| compound | symmetry | system | theory | remark | calculated bandgap [eV] | measured |
|---|---|---|---|---|---|---|
| Si₅Sn | P3m1 | (0001)-plane biaxial strain: +3%, cell clamped out of plane | HSE06 | - | 0.82 | - |
| CaCu₅ | F4̄3m | - | optB86b-vdW | - | 0.00 | - |
| rhombohedral double perovskite Ba₂BiO₆Sb | - | - | HSE06 | - | 2.86 | - |
| InSbSeTe2 | C2/m | - | r2SCANh | doubtful | 0.35 | - |
| aluminum nitride | Fm3̄m | (110)-plane biaxial strain: -2% | QSGW | - | 6.94 | unstrained AlN (2H, P63mc): band gap 6.2 eV (direct) |
| ordered LuAl₀.₅Ga₀.₅N₂ | C2/m | - | HSE06 | - | 2.20 | - |
| AlGa2N3 | Imm2 | - | evGW@r2SCAN | - | 4.40 | AlGa2N3 (alloy, P63mc): band gap 4.09 eV (film, photoluminescence peak) |
| MgHg5Se4Te2 | P3m1 | - | LC-ωPBE | - | 4.16 | - |
| GeMn₂S₄ | I4̄2m | - | GW (G₀W₀@r2SCAN) | - | 2.70 | - |
| IrNiPdTa | I4̄m2 | - | LDA | - | 0.00 | - |
| InGa3AsSb3 | Cm | at 1.5 GPa | HISS+SOC | - | 0.00 | - |
| B3 aluminium phosphide | - | uniaxial strain ε = +2% along [110] | HSE06 | - | 2.20 | unstrained AlP (adamantine, F-43m): band gap 2.41 eV (300 K) |